Computed values

GGA-PBEsol run on BiGaO3 (Imma) finished: energy of formation = -1.58 eV per atom
SevenNet-0 (machine-learned potential) run on Y3LuO6 (R3) finished: volume = 14.6 Å³ per atom
GGA-PBEsol run on smithsonite (ZnCO3) (R-3c), at 5 GPa finished: change in volume = -3.589 %
vdW-DF-C09 run on eta-Fe5Si3 finished: net moment = 0.92 μB per atom [experimental value: saturation moment per atom 0.606 μB (D8_8 (Mn5Si3 type), 0 K)]
GGA-PBEsol run on TiNiAl2 (I4/mmm), +4.5% strain applied along the [001] axis finished: calculated band gap = 0.00 eV
GW (G₀W₀@PBE) run on BaPb2S3 (P-3m1) finished: calculated band gap = 1.79 eV
GGA-PBEsol run on ordered CaBr1.5Cl0.5 (Pm) finished: mean electron mass = 0.72 electron masses
r²SCAN run on ordered In0.5Al0.5N (P3m1) finished: hole mass (harmonic mean over directions) = 0.520 m_e
MACE-MPA-0 (machine-learned potential) run on LaNbC2 (P4/mmm), fixed ScNbC2 cell finished: lowest optical phonon at the zone centre (negative if imaginary) = 86.55 cm⁻¹
optB88-vdW run on TiSi (Cmmm), -4.5% biaxial strain in the (001) plane finished: volume = 14.0 Å³ per atom
PBE+D3(BJ) run on TaW3S7Se (P3m1), biaxially strained by +3% in the (0001) plane finished: density of states within about 0.4 eV of the Fermi level = 0.181 states/eV per atom, energy relative to the unstrained cell = 26.61 meV/atom, mean in-plane stress, positive in tension = 7.609 GPa
GGA-PBE run on MnFeGa2F10 (C2/m), biaxially strained by -3% in the (001) plane finished: volume = 13.1 Å³ per atom
GGA-PBEsol run on NiCu7 (C2/m), +2.4% biaxial strain in the (001) plane finished: lattice constant a = 8.921 Å, lattice constant b = 5.164 Å, lattice constant c = 4.292 Å, density = 8.999 g/cm³, mean distance to the nearest neighbour = 2.499 Å, shortest distance from Cu to its first shell of neighbours = 2.498 Å
MS2 run on MnCoB2 (Pmn21) finished: net moment = 0.50 μB per atom [experimental value: Co0.5Mn0.5B (alloy, Pnma): saturation moment per atom 0.4245 μB (VSM)]
r²SCAN run on Sn2SiGe3 (P3m1), biaxially strained by +1.5% in the (0001) plane finished: strain normal to the (0001) plane = -0.430 %
PET-OMat-S (machine-learned potential) run on CuCdS2 (P-4m2) finished: elastic constant C44 = 19.27 GPa, Poisson's ratio (Hill average) = 0.399, longitudinal speed of sound in a polycrystal = 4.242 km/s, transverse speed of sound in a polycrystal = 1.739 km/s, elastic Debye temperature = 210.5 K